Y<sub>2</sub>PdCdAl<sub>4</sub> (Amm2) by PET-OMat-S (machine-learned potential) -> ΔH<sub>f</sub> -0.55 eV atom⁻¹
Sc2CuAg (P4/mmm) by MACE-MPA-0 (machine-learned potential) -> arithmetic mean of the Voigt and Reuss shear moduli 36.42 GPa, isotropic Young's modulus in the Voigt–Reuss–Hill (VRH) scheme 93.77 GPa, C<sub>11</sub> 110.4 GPa, C<sub>12</sub> 52.62 GPa, C<sub>13</sub> 56.55 GPa, C<sub>33</sub> 108.9 GPa
Zr2SSeTe2 (P3m1) by rVV10 -> average volume per atom 28.0 Å3/atom
Co<sub>2</sub>GaGe (Fm-3m) by TM -> N(E) within ~0.2 eV of E<sub>F</sub> 0.354 states/eV per atom, average Fermi velocity 5.591 10⁵ m/s, spin polarisation near the Fermi level 33.37 %, largest local magnetic moment (spin contribution) 0.708 μ_B
CoAuCu (P3m1), +3% biaxial strain in the (11-20) plane, other dimensions held by MACE-MPA-0 (machine-learned potential) -> lowest ω<sub>opt</sub>(Γ) (< 0 if imaginary) 56.41 1/cm
In<sub>5</sub>P<sub>2</sub>As<sub>3</sub> (I-4m2) by PBEsol+D3(BJ) -> average volume per atom 26.6 Å3/atom
RbAgSc<sub>2</sub>S<sub>4</sub> (P-6m2) by PBEsol -> average electron effective mass 0.86 m_e
Mg<sub>2</sub>LuAg (F-43m) by HSE06 (remark: doubtful: it includes the strain energy of another functional's geometry) -> ΔH<sub>f</sub> -0.13 eV atom⁻¹
Ga<sub>3</sub>AlN<sub>4</sub> (R3m) by PBEsol -> lowest ω<sub>opt</sub>(Γ) (< 0 if imaginary) 103.2 1/cm
Mn2RuC6N6 (P-31m) by r2SCAN (remark: not the ground state) -> largest local magnetic moment (spin contribution) 4.408 μ_B
L12 TiRh<sub>3</sub>, +3% uniaxial strain along [111] by PBEsol -> N(E) within ~0.2 eV of E<sub>F</sub> 0.943 states/eV per atom, average Fermi velocity 3.972 10⁵ m/s, strain energy per atom 16.69 meV atom⁻¹, σ (uniaxial, tension positive) 12.59 GPa
MoPAs (Cmc2<sub>1</sub>) by PET-MAD-S 1.6 (machine-learned potential) -> average volume per atom 16.0 Å3/atom
1T-tin diselenide (P-3m1), +1.5% shear strain between [11-20] and [1-100] by r²SCAN+D3(BJ) -> lowest ω<sub>opt</sub>(Γ) (< 0 if imaginary) 122.0 1/cm
TaNbRu (I4mm) by mBEEF -> ΔH<sub>f</sub> -0.27 eV atom⁻¹
CaNiZnAl2 (I4mm) by r2SCAN -> bulk modulus B<sub>0</sub> 77 GPa
KAsS2 (P-3m1) by HISS -> C<sub>13</sub> 27.07 GPa, C<sub>33</sub> 100.9 GPa, C<sub>44</sub> 27.22 GPa, VRH Poisson's ratio 0.247, polycrystalline longitudinal elastic wave velocity v<sub>l</sub> 5.407 km/s, isotropic aggregate V<sub>S</sub> 3.136 km/s
Ca4Au2BiP (P2/m) by r2SCAN -> ΔH<sub>f</sub> -0.97 eV atom⁻¹
Hg<sub>4</sub>MgSe<sub>4</sub>Te (Imm2) by PBEsol -> lowest ω<sub>opt</sub>(Γ) (< 0 if imaginary) 17.40 1/cm
SiB6 (Pm-3m) by PET-OMat-S (machine-learned potential) -> average volume per atom 10.2 Å3/atom; vs measured: volume 10.06 Å³/atom (diffraction)
InGaN<sub>2</sub> (R-3m), at 6 GPa by LDA -> calculated electronic band gap 0.65 eV; vs measured: In0.5Ga0.5N (alloy, wurtzite, P63mc): band gap 1.75 eV (film, 295 K, optical absorption)
CoPtAl5 (Cm), on the lattice of CoNiAl5 by HSE06 -> N(E) within ~0.2 eV of E<sub>F</sub> 0.247 states/eV per atom
Zr3AlC (Pm-3m) by PBEsol (remark: without LO-TO splitting) -> top zone-centre optical mode 609 1/cm
BeGeN<sub>2</sub> (I-42d) by GLLB-SC -> average electron effective mass 0.34 m_e
Ru2CuAl (Pmmm) by LAK -> average volume per atom 13.5 Å3/atom